Computed values

We ran r²SCAN+rVV10 on Ba [Im-3m] and found that its mean atomic volume is 62.7 A^3/atom. When Ba (Im-3m) is measured, the volume is 63.44 Å³/atom (300 K, diffraction).
When NaBeP [P63/mmc] is calculated with r²SCAN+rVV10, the mean atomic volume is 16.8 A^3/atom.
When In4SnTe4 [I-43m] is calculated with r²SCAN+rVV10, the compression modulus is 20 GPa.
When HfOI2 [Immm] is calculated with HSE, the computed band gap is 2.18 eV.
When Hf3Ti2C [P63/mmc] is calculated with GGA-PBEsol, the computed band gap is 0.00 eV.
When GdAl23TiSi5O48 [Pm] is calculated with HSE, the computed band gap is 4.07 eV.
We ran HSE on ScZr3N [Pm-3m] and found that its computed band gap is 0.00 eV.
We ran r²SCAN on CsRuIr2As3 [C2] and found that its modulus of rigidity (G) is 24 GPa and its modulus of elasticity is 60 GPa.
When Y2VO4(PO4) [I-4m2] is calculated with r²SCAN, the compression modulus is 142 GPa.
When the Cu5Mo4O12(111) surface [C2/m] is calculated with r²SCAN, the surface energy is 0.86 J/m^2.
When MgZrS3 [R-3] is calculated with r²SCAN+rVV10, the E_b (hydrogenic donor) is 55.8 meV, the hydrogenic donor radius is 5.5 Å and the total (electronic + ionic) dielectric constant ε_0 for screening of a point charge is 22.5.
We ran r²SCAN on lithium tellurate [P4122] and found that its modulus of rigidity (G) is 46 GPa and its modulus of elasticity is 115 GPa.
When Ag2CdGeSe4 [Pc] is calculated with HSE, the computed smallest direct band-gap energy E_g,dir is 1.27 eV.
We ran r²SCAN+rVV10 on SiC3 [I-42d] and found that its modulus of rigidity (G) is 284 GPa and its modulus of elasticity is 649 GPa.
We ran HSE on Ag2SnBr4 [I4/mmm] and found that its computed band gap is 1.25 eV.
We ran the study of doping limits (r²SCAN+rVV10, against HSE06's band edges) on MgIn4Al2SiP8 [P2] and found that its p-type pinning energy relative to the VBM is 1.09 eV, its upper limit of the Fermi level under n-type doping, measured down from the CBM is 0.59 eV and its lower of the two doping limits, each measured into the gap from its band edge is 0.59 eV.
When HgAs2 [P-3m1] is calculated with r²SCAN+rVV10, the compression modulus is 27 GPa.
When Sr3GaN3 [P21/c] is calculated with r²SCAN+rVV10, the compression modulus is 87 GPa.
We ran r²SCAN on Y3Sb5O12 [I213] and found that its mean atomic volume is 15.6 A^3/atom.
We ran r²SCAN+rVV10 on CaPb2MgTe2O12 [Cmm2] and found that its mean atomic volume is 12.6 A^3/atom.
When ordered Fe5Ga0.5Al2.5 [I422] is calculated with r²SCAN, the density is 6.27 g/cm³, the energy relative to the most stable decomposition products is 133 meV/atom, the atomization energy per atom is 4.30 eV/atom and the electronic DOS g(E_F) is 0.45 per eV per atom.
When Ge3Se2S [P3m1] is calculated with r²SCAN+rVV10, the modulus of rigidity (G) is 27 GPa and the modulus of elasticity is 66 GPa.
We ran G0W0 with spin-orbit coupling on ordered In0.25Ga0.75BO3 [R32] and found that its computed band gap is 5.38 eV.
When the ZnIn2Se2S2(210) surface [F-43m] is calculated with r²SCAN, the surface energy is 0.39 J/m^2.